Calculated properties

Rb2PdF6 in Fm-3m by GGA-PBEsol => E_f -2.1 eV atom⁻¹
beta-BeO by DFT-LDA => E_f -3.0 eV atom⁻¹ [experiment: BeO (P63mc): formation enthalpy -609.4 kJ/mol, or -3.158 eV/atom (298 K, Kubaschewski thermochemical tables)]
A15 V₃Sb in Pm3̄n by GGA-PBEsol => E_f -0.3 eV atom⁻¹
Al₃CuPt in P3m1 by PET-OMat-S (machine-learned potential) => E_f -0.6 eV atom⁻¹
B2 AuMg by GGA-PBEsol => E_f -0.6 eV atom⁻¹
sanmartinite (WZnO₄) by r2SCAN meta-GGA => E_f -2.1 eV atom⁻¹ [experiment: formation enthalpy -293 kcal/mol, or -2.12 eV/atom (298 K)]
B₃N₂As in I4̄m2 by GGA-PBEsol => E_f -0.3 eV atom⁻¹
Al₂RuTi in F4̄3m by r²SCAN+SOC => E_f -0.6 eV atom⁻¹
MgAgP in F-43m by GGA-PBEsol => E_f -0.2 eV atom⁻¹
Mg8Pb3Ge in Pm-3m by GGA-PBEsol => E_f -0.1 eV atom⁻¹
NbP₂ in C2/m by PET-OMAD-S (machine-learned potential) => E_f -0.8 eV atom⁻¹
NaHF₂ in R3̄m by DFT-LDA (remark: doubtful: it includes the strain energy of another functional's geometry) => E_f -2.4 eV atom⁻¹ [experiment: formation enthalpy -920.5 kJ/mol (298.15 K, evaluated thermochemical table)]
Hf3MoN4 in P-6m2 by PET-OMAD-S (machine-learned potential) => E_f -1.5 eV atom⁻¹
NaAsCO in R3m by SevenNet-l3i5 (machine-learned potential) => E_f -0.4 eV atom⁻¹
CdBeSSe in R3m by PW91 => E_f -0.7 eV atom⁻¹
Heusler InPd₂Lu by SCAN (remark: doubtful: it includes the strain energy of another functional's geometry) => E_f -0.9 eV atom⁻¹
GaBP₂ in P3m1 by GGA-PBEsol => E_f -0.1 eV atom⁻¹
TaSiC2 in P-6m2 by GGA-PBE => E_f 0.3 eV atom⁻¹
NbTaTiC₃ in I4mm by GGA-PBEsol => E_f -0.8 eV atom⁻¹
VGeSi in P4/nmm by GGA-PBE (remark: doubtful: it includes the strain energy of another functional's geometry) => E_f -0.3 eV atom⁻¹
rutile RuO₂ by r2SCAN meta-GGA => E_f -1.2 eV atom⁻¹ [experiment: formation enthalpy -305 kJ/mol]
NaNSiO in R3m by GGA-PBE => E_f -0.6 eV atom⁻¹
GaBPSb in P3m1 by DFT-LDA => E_f 0.0 eV atom⁻¹
NbTaC₂ in P4/mmm by GGA-PBEsol => E_f -0.7 eV atom⁻¹